DFT results

Calculations on hexagonal MoB₄ (molybdenum tetraboride) (P6₃/mmc) with r²SCAN yield a formation energy per atom of -0.3 eV per atom.

Calculations on the (0001) surface of Tl2Sb4S (R-3m) with r²SCAN+rVV10 yield a surface energy γ of 0.2 J/m2.

With r²SCAN+rVV10, we obtain for a cubic MgTe₄Ti₂(100) slab (Fd3̄m) a surface energy γ of 0.6 J/m2.

Calculations on Cs2MnCl6 (Fm-3m) with r²SCAN+U+rVV10 yield a formation energy per atom of -1.7 eV per atom.

With r²SCAN+U, we obtain for orthorhombic F₁₁K₃Li₂Ti₂ (Immm) (remark: the magnetic order is undecided) a maximum on-site magnetic moment of 0.72 μB, a saturation magnetic polarisation J_s of 0.09 T and an energy gain of the FM state over the most stable alternative spin configuration of 0.0 meV per magnetic atom.

Calculations on monoclinic BiLaO₄ (P2₁/c) with r²SCAN yield a volume of 15 Å³/atom.

With r²SCAN, we obtain for an orthorhombic B₂N₂Nb₅(010) slab (Cmmm) a surface energy γ of 2.2 J/m2.

Calculations on tetragonal BaCu₂S₂ (I4₁/amd) (anion: S) with r²SCAN yield a ΔE_hydrolysis (to H₂S) of 0.24 eV per H₂O.

With r²SCAN+U, we obtain for MgFeSiO4 (Pnma) a volume of 11 Å³/atom.

Calculations on tetragonal B₂Hf₅ (I4/mmm) with r²SCAN yield a volume of 18 Å³/atom.

With r²SCAN, we obtain for tetragonal Co₄Fe₃Rh (P4/mbm) a maximum on-site magnetic moment of 3.14 μB, a saturation magnetic polarisation J_s of 2.16 T, a modulus of the electron spin polarization P(E_F) of 58 % and an energy gain of the FM state over the most stable alternative spin configuration of 118 meV per magnetic atom.

With r²SCAN, we obtain for rhombohedral B₆GeK₂Si (R3m) a density of 3.08 g/cc, a formation energy with respect to competing phases of 42 meV/atom and an E_coh per atom of 4.83 eV per atom.

When TiTe (P63/mmc) is measured, the volume is 20.34 Å³/atom (diffraction). With a learned potential, on a structure that the potential relaxed and DFT didn't, we obtain for TiTe (I41md) a MLIP-relaxed volume (no DFT relaxation) of 21.00 Å³/atom, a formation energy from a machine-learning potential on its own relaxed structure without DFT relaxation of -0.730 eV per atom and a MLP-predicted formation energy with respect to competing phases for a structure relaxed by the MLP only, without DFT of 64 meV/atom.

Calculations on orthorhombic Ag₃Ge₃Sc₂ (Amm2) with PET-MAD, harmonic, on a structure that the potential relaxed and DFT didn't yield a frequency of the softest zone-centre optic mode with a machine-learning interatomic potential (negative when imaginary) of 7 cm^-1, a highest Γ-point phonon frequency without LO-TO splitting (machine-learning potential) of 255 cm^-1, a minimum phonon frequency over cell-doubling q-points with a machine-learned interatomic potential (negative values denote imaginary frequencies) of 4 cm^-1, a largest imaginary phonon frequency from a machine-learning potential (given as negative, 0 if none) of 0 cm^-1, a MLIP maximum phonon frequency of 255 cm^-1 and a first moment of the normalised phonon DOS from a machine-learned potential of 139 cm^-1.

As measured, TiNi (P21/m) has a volume of 13.70 Å³/atom (diffraction). Calculations on B2 nitinol (Pm3̄m) with r²SCAN yield a volume of 13 Å³/atom.

With r²SCAN, we obtain for orthorhombic P₂S₆Ti (Fdd2) a formation energy per atom of -0.7 eV per atom.